Computed values

Calculations on GeSi7 (space group I213) with HSE06 yield a calculated smallest valence-to-conduction band separation at the same k-point of 1.22 eV and a calculated band gap with SOC of 1.07 eV.

With HSE06, we obtain for BiO2 (space group C2/c, #15) a calculated smallest valence-to-conduction band separation at the same k-point of 2.40 eV. When it is measured, the optical gap is 2.0 eV (at an unstated temperature).

With HSE06, we obtain for CaMg3CdTe5 (space group P2_1, #4) a calculated smallest valence-to-conduction band separation at the same k-point of 3.06 eV and a calculated band gap with SOC of 2.81 eV.

Calculations on MgBe2S3 (space group R3m, #160) with HSE06 yield a calculated smallest valence-to-conduction band separation at the same k-point of 4.34 eV, a D_calc of 2.40 g/cc and an energy above the lowest-energy combination of other phases of 136 meV per atom.

With HSE06, we obtain for MgSc2Te4 (space group R-3m, #166) a calculated smallest valence-to-conduction band separation at the same k-point of 2.33 eV.

Calculations on cinnabar (HgS) (space group P3_121, #152) with HSE06 yield a calculated smallest valence-to-conduction band separation at the same k-point of 2.26 eV and a calculated band gap with SOC of 2.20 eV. When it is measured, the band gap is 2.0 eV (hexagonal, 300 K) and the band gap is 2.0 eV.

Calculations on GaAl3P4 (space group P3m1, #156) with HSE06 yield a calculated smallest valence-to-conduction band separation at the same k-point of 2.74 eV.

With r2SCAN, we obtain for Ba2Y2Si2O9 (space group P2_1/c, #14) a calculated smallest valence-to-conduction band separation at the same k-point of 5.17 eV.